DFT results

Task: estimate the SG4 result for α-PbO (space group P4/nmm) (+2.25% shear strain between [100] and [001]).
Answer: mh* (harmonic average over directions) 2.568 m0

Q: What does WC give for trigonal Ir-Pd compound Ir7Pd2 (space group P-31m, trigonal)?
A: The DOS within ~0.2 eV of EF is 1.168 states/eV per atom.

Q: What does r2SCAN give for orthorhombic Y-Cu-Al compound Y2Cu2Al (space group Cmmm, orthorhombic)?
A: The heat of formation is -0.37 eV per atom.

Q: What does r2SCAN give for tetragonal Al2GeS (space group I-42d, tetragonal)?
A: The onset energy of strong light absorption (abs. coeff. 10/μm) is 2.464 eV, the reflectance (589 nm) is 32.77 %, the refractive index n (λ = 589 nm) is 3.676, the imaginary part of the refractive index at 589 nm is 0.084, the refractive index n (λ = 193 nm) is 1.503 and the imaginary part of the refractive index at 193 nm is 2.066.

Q: What does EAM (force field) give for tetragonal Co-Pt-Au-Cu compound Co2Pt4AuCu (space group P4mm, tetragonal)?
A: The Voigt–Reuss–Hill shear modulus is 51.52 GPa, the VRH-averaged elastic modulus E is 143.0 GPa, the stiffness matrix element C11 is 327.6 GPa, the stiffness matrix element C12 is 167.9 GPa, the stiffness matrix element C13 is 195.4 GPa and the stiffness matrix element C33 is 208.8 GPa.

Q: What does WC give for tetragonal InAl4N2As3 (space group I-4m2, tetragonal)?
A: The DOS within ~0.2 eV of EF is 0.126 states/eV per atom.

Q: What does PBEsol give for rhombohedral Ca-Cu-Ga compound CaCu2Ga (space group R-3m, rhombohedral) (cell parameters taken from CaCu2Al)?
A: The computed bandgap is 0.00 eV.

Task: estimate the HSE06 result for tetragonal Mn-Sn-Al compound Mn2SnAl (space group P4/mmm, tetragonal) (remark: doubtful: it includes the strain energy of another functional's geometry).
Answer: heat of formation 0.30 eV per atom

Q: What does LDA give for D03 Ni3Sn?
A: The heat of formation is -0.18 eV per atom.
In the lab, Ni3Sn (LT, P63/mmc) shows a formation enthalpy of -93.8 kJ/mol, or -0.243 eV/atom (298 K).

Q: What does PBEsol give for tetragonal Ba2Ca2AsBiS (space group I4mm, tetragonal)?
A: The mean atomic volume is 33.2 Å³ per atom.

Q: What does r2SCAN give for tetragonal Ta-Nb-Co-Al compound TaNbCo3Al3 (space group P4mm, tetragonal)?
A: The heat of formation is -0.16 eV per atom.

Task: estimate the r2SCAN0 result for monoclinic SnGeSTe (space group Pm, monoclinic).
Answer: computed bandgap 1.54 eV

Task: estimate the r2SCAN result for monoclinic Y4SiO8 (space group C2/m, monoclinic) (at 6 GPa).
Answer: computed smallest valence-to-conduction band gap at the same k-point 4.337 eV

Task: estimate the optB88-vdW result for tetragonal uranium copper silicide (UCu2Si2) (space group I4/mmm, tetragonal).
Answer: DOS within ~0.2 eV of EF 1.294 states/eV per atom, spin polarization around the Fermi energy 75.45 % and maximum local spin moment 2.166 μB
As measured, UCu2Si2 (I4/mmm) has an ordered moment of 2 μB (for U, neutron powder diffraction).

Q: What does r2SCAN+D3(BJ) give for hexagonal tungsten diselenide (WSe2) (space group P-6m2, hexagonal) (at 4 GPa)?
A: The mean atomic volume is 20.7 Å³ per atom.
In the lab, WSe2 (P63/mmc) at ambient pressure shows a volume of 20.15 Å³/atom (diffraction).

Task: estimate the PET-OMat-S (machine-learned potential) result for tetragonal barium niobium oxide (Ba2Nb5O9) (space group P4/mmm, tetragonal) ((001) plane strained biaxially by +1%).
Answer: mean atomic volume 14.0 Å³ per atom
When unstrained Ba2Nb5O9 (P4/mmm) is measured, the volume is 13.29 Å³/atom (diffraction).